[PET-MAD-S 1.6 (machine-learned potential)] B20 CoSi (P2_13, cubic): atomic volume = 10.5 Å³/atom
[PBEsol+D3(BJ)] Bi4AsO4I (C2/m, monoclinic), under uniaxial strain of +0.75% in the [100] direction: atomic volume = 19.3 Å³/atom
[DFT (LDA)] AlBN2 (Pmm2, orthorhombic): atomic volume = 10.9 Å³/atom
[SevenNet-0 (machine-learned potential)] TiZrCN (P4/mmm, tetragonal): atomic volume = 11.5 Å³/atom
[revPBE] cuprite (Cu2O): atomic volume = 13.6 Å³/atom; vs lab value: volume = 12.97 Å³/atom (diffraction)
[DFT-PBEsol] zinc-blende GaP (F-43m, cubic): atomic volume = 20.6 Å³/atom; vs lab value: volume = 20.24 Å³/atom (diffraction)
[rSCAN] NiSb (F-43m): atomic volume = 22.6 Å³/atom; vs lab value: NiSb (P63/mmc): volume = 17.22 Å³/atom (diffraction)
[rVV10] GeBiSb3S7 (P3m1, trigonal): atomic volume = 24.8 Å³/atom